| formula | symmetry | case | functional | remark | electron affinity [eV] | lab value |
|---|---|---|---|---|---|---|
| Si₂N₂O(010) surface | Cmc2₁ | 11.0 Å thick film | HSE06@PBE | - | 2.83 | - |
| CsCNS(100) surface | Pnma | 4.1 Å thick film | HSE06@PBE | - | 1.40 | - |
| BaSrNF(112̄0) surface | R3m | 7.7 Å thick film | PBE | - | 1.33 | - |
| CuPt-type InGaAs₂(112̄0) surface | - | 8.3 Å thick film | PBE | - | 3.89 | - |
| PbSn₃O₄ | Amm2 | nanosheet, N = 2 layers | PBE+D3(BJ) | doubtful | 3.87 | - |
| Bi₃SbSeTe₅ | Pm | nanosheet, 1-layer | PBE+D3 | doubtful | 3.60 | - |
| MgHg₂Te₃(100) surface | I4̄m2 | 9.2 Å thick film | LAK | - | 4.04 | - |
| SnGeO₄(100) surface | Cmmm | 12.9 Å thick film | PBE+D3 | - | 7.12 | - |
| CuZnO₂ | - | slab cut parallel to the (110) plane, ~8 Å thick ({110} of the parent tetragonal lattice) | optB88-vdW | - | 4.58 | - |
| KLiZnS₂(100) surface | I4̄m2 | 5.9 Å thick film | PBEsol+D3(BJ) | - | 3.14 | - |
| HgTe(110) surface | F4̄3m | 13.8 Å thick film | PBE | - | 4.07 | HgTe (F-43m): electron affinity = 5.5 eV |
| Ga₂SeS | P3m1 | nanosheet, N = 2 layers | HSE06 | - | 3.47 | - |
| Be₃ZnSTeSe₂(010) surface | Cm | 3.8 Å thick film | LDA | - | 3.75 | - |
| Ga₂TeS | - | nanosheet | LDA | doubtful | 4.53 | - |
| γ-CuCl(110) surface | - | 5.8 Å thick film | LDA | doubtful: the cells may differ in a second way, such as a distortion that only some of them made, so their differences needn't come from the stated change | 4.18 | - |
| TlBiCl₄(010) surface | Cmmm | 20.2 Å thick film | LDA | - | 5.05 | - |
| LiGaO₂(001) surface | I4₁/amd | 10.7 Å thick film | HSE06 | - | 3.50 | - |
| ZnTe(110) surface | F4̄3m | 8.7 Å thick film | WC | - | 3.50 | ZnTe (F-43m): electron affinity = 3.53 eV |
| In3AsSb2 | Imm2 | (010) surface, 13.8 Å film | r2SCAN | - | 4.21 | - |
| Ge₂AsP | Cm | nanosheet, N = 2 layers | r2SCAN+D3(BJ) | doubtful | 4.05 | - |
| PbSnSTe(112̄0) surface | R3m | 8.6 Å thick film | r2SCAN+rVV10 | - | 3.63 | - |
| CdMnBrCl₃ | - | nanosheet | WC | doubtful | 4.20 | - |
| B3 AlAs(110) surface | - | 8.1 Å thick film | PBE | - | 4.19 | AlAs (F-43m): electron affinity = 3.5 eV (300 K) |
| α-quartz GeO₂(0001) surface | - | 5.7 Å thick film | r2SCAN | - | 5.80 | - |
| BN | P6̄m2 | nanosheet, 1-layer | PBEsol | - | 1.37 | BN (cubic, F-43m): electron affinity = -0.3 eV |
| BiSbSeTe2 | P21/m | sheet, 2 layers | PBEsol+D3(BJ) | - | 4.57 | - |
| Bi₂Sb₂S₃Te₃ | - | nanosheet | HSE06@PBE | doubtful | 4.94 | - |
| alpha-GeSe | - | nanosheet, N = 2 layers | rev-vdW-DF2 | - | 3.72 | GeSe (Pnma): electron affinity = 4.27 eV (ionisation energy less the band gap) |
| BaPI | Cc | (010) surface, 5.1 Å film | r2SCAN | doubtful: the cells may differ in a second way, such as a distortion that only some of them made, so their differences needn't come from the stated change | 2.50 | - |
| Si2CGe | P63mc | (11-20) surface, 8.6 Å film | optB88-vdW | - | 4.32 | - |
| AuI | P4₂/ncm | nanosheet, 1-layer | HSEsol | - | 2.96 | - |
| WMoSe₄ | C2/m | nanosheet, N = 2 layers | LDA | - | 4.21 | - |